First-principles data

| compound | symmetry | system | measured | functional | remark | result |
|---|---|---|---|---|---|---|
| Bi1 In1 Se3 | - | sheet | - | SevenNet-0 (machine-learned potential) | - | mean in-plane stiffness (2D Young's modulus) 40.48 N/m |
| Hg2 Se1 Te1 | P3m1, no. 156 | on the lattice of Cd2SeTe | - | PET-OMat-S (machine-learned potential) | - | elastic tensor component C44 10.69 GPa; ν (Hill average) 0.360; longitudinal sound velocity v_l (polycrystalline) 2.753 km/s; isotropic aggregate V_S 1.286 km/s; Debye temperature Θ_D from the average sound velocity 134.3 K |
| H4 Na2 Pd1 | I4/mmm, no. 139 | - | - | HSE06@PBE | - | computed VBM–CBM gap 3.45 eV |
| B2 rhodium aluminide | Pm-3m, no. 221 | - | - | PBE+SOC | without LO-TO splitting | top zone-centre optical mode 276 1/cm |
| C2 Si1 Zr1 | P63mc, no. 186 | - | - | SCAN | - | computed minimum direct band gap 1.159 eV |
| Zr2Rh | I4/mcm | -1.5% biaxial strain in the (001) plane | - | GGA-PBEsol | - | lowest Γ-point phonon frequency excluding acoustic modes (imaginary reported as negative) 96.96 1/cm |
| iron (Fe) | I4/mmm, no. 139 | -2% biaxial strain in the (100) plane | unstrained Fe (Im-3m): volume = 11.78 Å³/atom (298 K, diffraction) | PET-OMat-S (machine-learned potential) | - | mean atomic volume 10.0 A^3/atom |
| Al1 As1 Ga3 Sb3 | P3m1, no. 156 | -2% biaxial strain in the (10-10) plane | - | GGA-PBE | - | mean atomic volume 27.7 A^3/atom |
| AuAgSc2 | Fm-3m | - | - | optB88-vdW | - | elastic tensor component C44 46.43 GPa; ν (Hill average) 0.343; longitudinal sound velocity v_l (polycrystalline) 4.169 km/s; isotropic aggregate V_S 2.036 km/s; Debye temperature Θ_D from the average sound velocity 252.3 K |
| zirconium silicon selenide (ZrSiSe) | P4/nmm, no. 129 | - | - | DFT-LDA | doubtful | elastic tensor component C44 90.06 GPa; ν (Hill average) 0.218; longitudinal sound velocity v_l (polycrystalline) 6.318 km/s; isotropic aggregate V_S 3.794 km/s; Debye temperature Θ_D from the average sound velocity 480.7 K |
| Ca1 Mg1 Se8 Te2 | I-4, no. 82 | - | - | GGA-PBEsol | - | mean atomic volume 25.6 A^3/atom |
| HfW2TiO8 | P2/m | -2.4% biaxial strain in the (001) plane | - | GGA-PBE | - | N(E) within ~0.4 eV of E_F 0.490 states/eV per atom |